First-principles data

When W2Mo2S3Se5 [#6] is calculated with PBE+D3(BJ), the unit cell dimension a is 5.586 Å, the unit-cell edge length b is 3.229 Å, the c-axis length is 12.56 Å, the ρ is 7.701 g/cm3, the average nearest-neighbor distance ⟨dNN⟩ is 2.455 Å and the lattice parameter β (conventional cell) is 90.39 deg.

We ran HSEsol on ZnIn6SiN8 [#156] and found that its calculated smallest valence-to-conduction band gap at the same k-point is 0.810 eV.

We ran LDA on ScGe2SbTe5 [P3m1] (remark: doubtful: the gap is so narrow that the bands may be inverted) and found that its harmonic mean of the directional hole effective masses is 0.088 m_0.

When TlInN2 [P3m1] (+2% biaxial strain in the (10-10) plane) is calculated with PET-MAD-S 1.6 (machine-learned potential), the elastic strain energy is 7.725 meV/atom and the avg. in-plane stress (+ = tension) is 3.659 GPa.

We ran PBEsol+SOC on K2PdC2 [#164] (constrained to the Rb2PdC2 lattice) and found that its electron effective mass m* is 0.37 m_0.

When a two-dimensional crystal of B2PN (uniaxial ε = -0.8% along the shortest lattice translation) is calculated with GGA-PBEsol (remark: doubtful: the differences between the cells may be largely numerical noise or rounding), the electron effective mass m* is 0.56 m_0.

We ran PW91 on Cs2LiInCl4 [#99] (constrained to the Cs2LiAgCl4 lattice) and found that its harmonic mean of the directional hole effective masses is 1.229 m_0.

When Ba2ZrTiO6 [#123] (+1% uniaxial strain parallel to [001]) is calculated with PBEsol0, the calculated smallest valence-to-conduction band gap at the same k-point is 4.143 eV.

When fluorite-type Al2Au is calculated with r²SCAN, the density of electronic states g(E) within roughly 0.2 eV on either side of the Fermi level is 0.290 states/eV per atom and the Fermi velocity averaged over the Fermi surface is 11.35 10⁵ m/s.

When Li4AgBr5 [#139] (under 1 GPa pressure) is calculated with r²SCAN+D4, the calculated bandgap is 2.22 eV.

We ran EAM (force field) on α-Zr [#194] (+1% (10-10) biaxial strain) and found that its elastic strain energy is 2.200 meV/atom and its avg. in-plane stress (+ = tension) is 1.501 GPa.

We ran GGA-PBE on Ti2CuAl [#123] (-0.5% (001) biaxial strain) and found that its density of electronic states g(E) within roughly 0.2 eV on either side of the Fermi level is 1.005 states/eV per atom.

We ran r²SCAN on Zr3TiPt4Si4 [Pm] (+2% biaxial strain in the (001) plane, other dimensions held) and found that its elastic strain energy is 16.62 meV/atom and its avg. in-plane stress (+ = tension) is 7.967 GPa.

We ran GGA-PBEsol on WC-type WN (+1.5% (0001) biaxial strain) (remark: without LO-TO splitting) and found that its highest phonon wavenumber at q = 0 (without LO–TO splitting) is 477 cm-1.

Experimentally, TiPO4 (Cmcm) has a volume of 11.09 Å³/atom (diffraction). When TiPO4 [#63] is calculated with GGA-PBE, the V/N is 11.1 A^3/atom.

When unstrained CdSnO3 (perovskite type, Pnma) is measured, the density is 7.615 g/cm³ (X-ray cell volume). We ran r²SCAN on CdSnO3 [#12] (-1% (001) biaxial strain) and found that its unit cell dimension a is 12.15 Å, its unit-cell edge length b is 3.232 Å, its c-axis length is 6.787 Å, its ρ is 7.034 g/cm3, its average nearest-neighbor distance ⟨dNN⟩ is 2.068 Å and its minimum first-shell distance around Sn is 1.991 Å.